Co$_9$NbTaTi (Amm2, #38) by SevenNet-0 (machine-learned potential) => ΔE$_f$ -0.2 eV atom⁻¹
SnRbBr$_3$ (Pm-3m, #221), -0.5% equibiaxial strain in (111) by PBE+D3(BJ)+SOC => theoretical bandgap energy 0.2 eV
ferroelectric LiTaO3 (R3c) by WC (remark: doubtful: it includes the strain energy of another functional's geometry) => ΔE$_f$ -2.9 eV atom⁻¹; vs lab value: formation enthalpy -2.935 eV/atom (rhombohedral, powder, 298 K, oxide melt solution calorimetry with thermochemical cycle)
ordered Hg$_{0.5}$Zn$_{0.5}$Se (P3m1, #156) by SevenNet-0 (machine-learned potential) => G$_{VRH}$ 14.19 GPa, modulus of elasticity (Hill average) 38.67 GPa, C11 65.35 GPa, C12 40.22 GPa, C13 32.24 GPa, C33 81.14 GPa
TiZrCa$_2$O$_6$ (P4/mmm, #123) by r2SCAN (remark: without LO-TO splitting) => maximum zone-center phonon frequency (no LO-TO splitting) 830 cm-1
ZnSiN$_2$ (P3m1, #156), uniaxial strain ε = +0.5% along [0001] by PET-OMAD-S (machine-learned potential) => cell volume per atom 10 Å³ per atom
Sn$_2$GeSiO$_8$ (C2/m, #12) by HSE06@PBE => theoretical bandgap energy 3.6 eV
L12 TaCo3 (Pm-3m), at 3 GPa by PET-MAD-S 1.6 (machine-learned potential) => cell volume per atom 12 Å³ per atom; vs lab value: TaCo3 (Pm-3m) at ambient pressure: volume 12.36 Å³/atom (diffraction)
Nb$_2$CAs MAX phase by r²SCAN+rVV10 => N(E) within ~0.2 eV of E$_F$ 0.328 states/eV per atom
BAlSb$_2$ (R3m, #160), -0.5% equibiaxial strain in (0001) by MACE-MPA-0 (machine-learned potential) => total energy per atom referenced to zero strain 0.299 meV/atom, mean in-plane stress (negative in compression) -0.397 GPa
SnSi3O8 (P1) by rigid-ion Morse (force field) (remark: doubtful: it relaxed to a cell whose proportions differ from the given one's by over 8%; without LO-TO splitting) => maximum zone-center phonon frequency (no LO-TO splitting) 1059 cm-1
Zn2CuGeO4 (R3m) by PBE => mass density 5.412 g/cm3, avg. NN distance r$_{NN}$ 1.981 Å, cell parameter a 3.398 Å, c-axis length 30.47 Å, mean first-shell distance ⟨R⟩ for the Zn site 2.356 Å